First-principles data

Within PBE, niobium(III) nitride [#186] is found to have a polycrystalline longitudinal elastic wave velocity v_l of 6.610 km/s, a speed of sound (shear waves, polycrystal) of 2.740 km/s and a Debye temperature from elastic constants of 390.5 K. When NbN (hexagonal epsilon-NbN, P63/mmc) is measured, the longitudinal speed of sound is 8.77 km/s (ceramic, 300 K, ultrasonic interferometry), the transverse speed of sound is 4.91 km/s (ceramic, 300 K, ultrasonic interferometry) and the Debye temperature is 738 K (ceramic, 300 K, from elastic constants, ultrasonic interferometry). Within LDA, C15 CaNi2 [Fd-3m] (+2.4% biaxial strain in the (001) plane) is found to have a mean atomic volume of 14.4 Å³ per atom. RbMg₄ScAs₄ [#10] was studied in r2SCAN0, where its calculated band gap E_g equals 2.04 eV. Ca₂SiCO₆ [#155] was studied in SevenNet-l3i5+D3(BJ) (machine-learned potential), where its formation energy equals -2.54 eV per atom. hexagonal trisodium bismuthide [#194] was studied in LDA, where its lowest zone-centre optic mode frequency (negative when imaginary) equals 35.22 cm⁻¹. CoAgAl₂ [#123] (in the ferromagnetic phase) was studied in LDA, where its net magnetization equals 0.09 Bohr magnetons per atom. Within GFN1-xTB (tight binding), GeSi₄ [#160] (+2% biaxial strain parallel to (101̄0), zero out-of-plane strain) (remark: doubtful) is found to have a CBM effective mass of 0.37 m_0. Within PBEsol, In₃GaAlSb₅ [#160] is found to have a formation energy of -0.07 eV per atom. NaSbTe2 [R-3m] was studied in PET-OMat-S (machine-learned potential), where its formation energy equals -0.46 eV per atom. Ba₂CaSn₃O₉ [#123] was studied in rigid-ion Morse (force field), where its c44 equals 86.46 GPa, its ν_VRH equals 0.257, its polycrystalline longitudinal elastic wave velocity v_l equals 6.458 km/s, its speed of sound (shear waves, polycrystal) equals 3.694 km/s and its Debye temperature from elastic constants equals 511.0 K. MoCr₃O₈ [#10] (-2.4% strain along [001], no Poisson relaxation) was studied in PBEsol, where its average nearest-neighbour interatomic distance equals 1.874 Å, its smallest first-neighbour distance of molybdenum equals 1.888 Å and its longest Mo bond length in the first coordination shell equals 1.990 Å. Within LDA, Zr₃Mg [#223] is found to have a formation energy of 0.08 eV per atom.